DFT results

| compound | space group | case | method | remark | result | expt. |
|---|---|---|---|---|---|---|
| tantalum monosulfide | R-3m, rhombohedral | - | r2SCAN+rVV10 | - | E_f -0.94 eV atom⁻¹ | - |
| pyrite-type palladium pernitride | - | - | r2SCAN meta-GGA | - | mass density 7.02 g cm⁻³; ΔE vs. competing phases 433 meV/atom; atomization energy per atom 4.14 eV atom⁻¹; Fermi-level density of states 0.04 per eV per atom | - |
| half-Heusler YNiBi | F-43m | - | r2SCAN+rVV10 | - | mass density 8.94 g cm⁻³; ΔE vs. competing phases 4 meV/atom; atomization energy per atom 4.68 eV atom⁻¹ | - |
| Ti2CrRh | Fm-3m | (110) surface | r2SCAN meta-GGA | - | workfunction 4.50 eV | - |
| BaSm2CoO5 | Immm | u: 10.3, double counting: following, bands: pbesol, kelvin: 600 | PBEsol+DMFT at 600 K with U = 10.3 eV, paramagnetic | 4f levels left out; 4f moments left out | paramagnetic DMFT band gap 2.34 eV; largest dynamically screened local magnetic moment along a single axis in the paramagnetic phase (DMFT) 2.86 Bohr magnetons; maximum DMFT instantaneous local moment √⟨m_z²⟩ 2.89 Bohr magnetons | - |
| Ga2Se5 | C2/m, monoclinic | - | vdW-DF3-opt2 | - | V/N 24.6 A^3/atom | - |
| La2MgIr2 | C2/c, monoclinic | - | r2SCAN meta-GGA | - | mass density 9.75 g cm⁻³; ΔE vs. competing phases 28 meV/atom; atomization energy per atom 5.44 eV atom⁻¹; Fermi-level density of states 0.39 per eV per atom | - |
| BaRu2O6 (10-11) | P-31m, trigonal | - | r2SCAN meta-GGA | - | IP 5.39 eV | - |
| NaV3O7 | P1, triclinic | - | HSE06 hybrid DFT | - | V/N 12.7 A^3/atom | - |
| cementite (Fe3C) | Pnma | (121) surface | r2SCAN meta-GGA | - | workfunction 4.42 eV | - |
| Cs2VF5 | P4/mmm, tetragonal | - | r2SCAN+U | - | bulk elastic modulus 25 GPa | - |
| Fe5Ir | P-62m, hexagonal | - | r2SCAN meta-GGA | - | largest atomic magnetic moment 2.99 Bohr magnetons; magnetic polarization J 2.29 T; absolute value of the spin polarization at EF 53 %; E(lowest non-FM order) − E(FM) 19 meV per magnetic atom | - |
| LaNiAl6 | P4/mmm, tetragonal | - | r2SCAN meta-GGA | - | mass density 4.02 g cm⁻³; ΔE vs. competing phases -12 meV/atom; atomization energy per atom 4.23 eV atom⁻¹; Fermi-level density of states 0.22 per eV per atom | - |
| LiPtZn3 | P2_13, cubic | - | r2SCAN meta-GGA | - | mass density 9.48 g cm⁻³; ΔE vs. competing phases 74 meV/atom; atomization energy per atom 2.75 eV atom⁻¹; Fermi-level density of states 0.36 per eV per atom | - |
| ZnInSbTe | R3m, rhombohedral | - | HSE06 hybrid DFT | - | calculated VBM–CBM gap 1.03 eV | - |
| CdGa4Sb4Se | Pmn2_1, orthorhombic | - | r2SCAN+rVV10 | - | bulk elastic modulus 55 GPa | - |
| Pb2SeS (21-34) | R-3m, rhombohedral | - | r2SCAN+rVV10 | - | surface energy per unit area 0.43 J m⁻² | - |
| Hf2N2S | P-3m1, trigonal | - | the RPA on formation and cohesion (on r2SCAN's orbitals) | - | RPA atomization energy per atom 6.85 eV atom⁻¹; ΔEf^RPA -1.85 eV atom⁻¹ | - |
| ilmenite-type LiAsO3 | R-3 | - | AFQMC on the volume (with the RPA's size correction and r2SCAN's curve) | - | AFQMC bulk modulus 89.2 GPa; AFQMC equilibrium volume 9.42 A^3/atom | volume 9.48 Å³/atom (diffraction) |
| Ti3SbN | Imma, orthorhombic | - | r2SCAN meta-GGA | - | V/N 14.7 A^3/atom | - |
| Na4PbO4 | P-1 | - | the RPA on the volume (on PBEsol's orbitals) | - | RPA equilibrium volume 15.66 A^3/atom | - |
| KGeON | Pca2_1, orthorhombic | - | r2SCAN meta-GGA | - | net magnetic moment μ 0.00 Bohr magnetons per atom | - |
| Ca2TiO4 | I4/mmm, tetragonal | - | r2SCAN meta-GGA | - | elongation at peak tensile stress 10 %; theoretical tensile strength along c 6.83 GPa | - |
| GaV3O8 | Cm | - | PBE0 | - | calculated smallest direct band-gap energy Eg,dir 3.02 eV; mass density 4.28 g cm⁻³; ΔE vs. competing phases 30 meV/atom | - |
| La3AlS6 | Cmc2_1, orthorhombic | - | r2SCAN meta-GGA | - | bulk elastic modulus 62 GPa | - |
| thortveitite-type cadmium pyrovanadate | - | - | r2SCAN meta-GGA | - | net magnetic moment μ 0.00 Bohr magnetons per atom | - |
| YIr2Si2 | I4/mmm | - | r2SCAN meta-GGA | - | mass density 10.73 g cm⁻³; ΔE vs. competing phases -95 meV/atom; atomization energy per atom 6.72 eV atom⁻¹; Fermi-level density of states 0.35 per eV per atom | - |
| CuAl5S8 thiospinel | - | - | r2SCAN meta-GGA | - | E_f -1.18 eV atom⁻¹ | - |
| SiP4Se8 | F-43m | - | r2SCAN+rVV10 | - | mass density 4.31 g cm⁻³; ΔE vs. competing phases 132 meV/atom; atomization energy per atom 3.16 eV atom⁻¹ | - |
| TlLaS2 (0001) | R-3m, rhombohedral | - | r2SCAN meta-GGA | - | surface energy per unit area 0.17 J m⁻² | - |
| Ca[B(OH)4]2·2H2O | P2/c, monoclinic | - | HSE06 hybrid DFT | - | calculated smallest direct band-gap energy Eg,dir 7.52 eV | - |
| PbFCl-type zirconium oxysulfide | - | - | r2SCAN meta-GGA | - | bulk elastic modulus 179 GPa | - |